DFT (PBEsol) run on AsLaSbY in R3m, neutral antimony self-interstitial, 28-atom simulation cell finished: density of states within about 0.4 eV of the Fermi energy = 0.286 states/eV per atom
DFT (r2SCAN) run on AlLa2OSr in P4/mmm finished: cell length a = 5.064 Å, unit-cell edge length c = 5.081 Å
HSEsol run on MoPdTa2 (110) surface in P4/mmm, 9.1 Å thick layer (remark: doubtful: it includes the strain energy of another functional's geometry) finished: γ_surf = 2.53 J m⁻²
PET-OMAD-S (machine-learned potential) run on Hg2Mo2O7 in P2/c, zinc atom occupying a mercury lattice site, 1/8 substitution finished: substitution energy E_sub = -0.74 eV
hybrid DFT (HSE06) run on CaGe2Pd4 (001) surface in P4_2/mnm, 9.6 Å thick layer finished: calculated energy band gap = 0.00 eV
PBEsol+D3 run on Cd2Se3Zn (11-20) surface in P3m1, 4.2 Å thick layer finished: calculated direct gap Eg,dir = 2.026 eV [observed: bulk Cd2Se3Zn (alloy, P63mc): band gap = 1.99 eV (295 K, photoluminescence)]
r²SCAN+rVV10 run on alpha-MoNiO4, beryllium atom occupying a nickel lattice site (site 1 of 2), 1/4 substitution finished: substitution energy E_sub = -2.53 eV
hybrid DFT (HSE06) run on AsGa6In2P7 in R3m, silicon atom occupying a gallium lattice site (site 5 of 6), 1/18 substitution (remark: doubtful) finished: calculated largest spacing between adjacent energy levels near the Fermi level = 1.197 eV
AM05 run on Cd3MgS2Se2 (11-20) surface in R3m, 6.3 Å thick layer finished: electron affinity (EA) = 3.56 eV
DFT (r2SCAN) run on AsNb4P7Ta4 in Cm finished: cell length a = 15.23 Å, lattice constant b = 3.353 Å, unit-cell edge length c = 11.94 Å
DFT (r2SCAN) run on Ga2Hf6Ni in P-62m, zirconium atom occupying a hafnium lattice site (14-fold site), Zr doping level: 16.7% finished: cell length a = 7.720 Å, unit-cell edge length c = 3.345 Å, average distance from the dopant site to its 2 nearest neighbors = 2.589 Å, ΔV/V (per-atom volumes) = 0.665 %
DFT (PBEsol) run on Ag2SeSiTe2 in Cmc2_1 (remark: doubtful: the gap is so narrow that the bands may be inverted) finished: average electron effective mass = 0.07 mₑ
DFT (r2SCAN) run on BiGdO4 (001) surface in P2_1/c, 3.9 Å thick layer finished: electron affinity (EA) = 5.81 eV
hybrid DFT (HSE06) run on As2HfS2Zr in Imm2 finished: calculated energy band gap = 0.00 eV
DFT (r2SCAN) run on Cd3MgSeTe3 (11-20) surface in P3m1, 6.8 Å thick layer finished: γ_surf = 0.29 J m⁻²
hybrid DFT (HSE06) run on Br6Cs2Np in Fm-3m finished: maximum spin magnetic moment on a single atom = 3.160 μB